First-principles data

GW (G0W0@LDA) predicts that 1T-HfS2 (space group P-3m1) (-1.5% biaxial strain parallel to (0001)) has a computed smallest direct gap of 2.665 eV.
DFT (PBE) gives ScZn2Se3F (space group P-6m2) an atomic volume of 17.9 A^3/atom.
DFT (PBE) gives HfTiO4 (space group Pmn2_1) a computed electronic band gap of 3.50 eV. As measured, HfTiO4 (orthorhombic, Pbcn) has an optical gap of 3.42 eV (film, as deposited, indirect allowed transition, XPS Hf:Ti 0.48:0.52, optical absorption).
DFT-LDA gives Pb5Ge2Si5 (space group P3m1) a ΔE_f of 0.24 eV per atom.
PBE+D3(BJ) gives KBiO2 (space group P4mm) a lowest optical phonon frequency at Γ (imaginary shown as negative) of 144.8 1/cm.
DFT (PBEsol) predicts that RbNaNiF4 (space group I4mm) has an atomic volume of 15.0 A^3/atom.
PW91 predicts that C2Si (space group P3m1) (-1.2% biaxial strain parallel to (0001)) has a computed smallest direct gap of 3.086 eV.
HSE06@PBE gives In3P2As (space group Imm2) a computed electronic band gap of 0.87 eV.
vdW-DF2 predicts that a sheet of CdI2 (+2% biaxial strain in its plane) has a lowest optical phonon frequency at Γ (imaginary shown as negative) of 41.62 1/cm.
DFT (PBE) gives LaScO3 (space group P2_1/m) a calculated density of 4.741 g/cm3, a mean nearest-neighbor separation of 2.099 Å, a unit-cell edge length a of 6.174 Å, a lattice constant b of 4.017 Å, a unit-cell parameter c of 6.846 Å and a β angle of the conventional unit cell of 106.9 °. When LaScO3 (perovskite, Pnma) is measured, the density is 5.786 g/cm³ (from unit-cell volume).
DFT-LDA gives WTi2ReS8 (space group P-6m2) (+1.6% biaxial strain in the (0001) plane) a computed electronic band gap of 0.00 eV.
DFT (PBE) predicts that ScMnGe2Si (space group Cmmm) has a ΔE_f of -0.27 eV per atom.
DFT (PBE) predicts that Pb6S3SeTe2 (space group C2/m) (-0.5% biaxial strain in the (100) plane) (remark: doubtful) has an electron band mass of 0.15 m_0.
r2SCAN meta-GGA gives Al2PSb (space group P3m1) (uniaxially strained by -1% along [11-20]) a lowest optical phonon frequency at Γ (imaginary shown as negative) of 75.68 1/cm.
r2SCAN+D3(BJ) predicts that Sn3S2Se4 (space group P3m1) (uniaxially strained by +0.75% along [1-100]) has a unit-cell edge length a of 3.790 Å, a unit-cell parameter c of 18.34 Å, a calculated density of 5.380 g/cm3, a mean nearest-neighbor separation of 2.655 Å, a minimum distance from Sn to its nearest neighbors of 2.606 Å and a first-shell Sn bond distance (max.) of 2.708 Å.
PET-OMAD-S (machine-learned potential) gives W4Nb (space group R-3m) a ΔE_f of -0.03 eV per atom.
revPBE gives HfS (space group P6_3mc) a computed electronic band gap of 0.00 eV.
PET-MAD-S 1.6 (machine-learned potential) gives CsTlF2 (space group P4/mmm) (remark: without LO-TO splitting) an ω_max(Γ) of 201 1/cm.
rev-vdW-DF2 gives Ge2SeTe (space group P2_1/m) ([010], [100] shear strain component = +1.2%) a computed electronic band gap of 0.21 eV.
DFT (PBE) gives a nanosheet of BiSbTe3 an ionization potential (IP) of 5.10 eV.
HSE06@PBE predicts that SnGeS2 (space group R3m) has a computed smallest direct gap of 0.464 eV.
MACE-MPA-0 (machine-learned potential) gives In2TeO (space group Ama2) (remark: doubtful: it relaxed to a cell whose proportions differ from the given one's by over 8%) a lowest optical phonon frequency at Γ (imaginary shown as negative) of -61.28 1/cm.
DFT (PBEsol) predicts that cubic perovskite SrRuO3 (remark: doubtful) has a magnetic moment per atom of 0.31 μB per atom. Measurements on SrRuO3 (orthorhombic distorted perovskite (GdFeO3 type), Pnma) find a saturation moment per atom of 0.28 μB (high-field magnetization).
DFT (PBE) gives Cu2Mn2AsSb (space group P2_1/m) (uniaxially strained by -1.5% along [100]) a first-shell Sb bond distance (max.) of 2.956 Å and a mean transverse strain ε_trans of 0.718 %.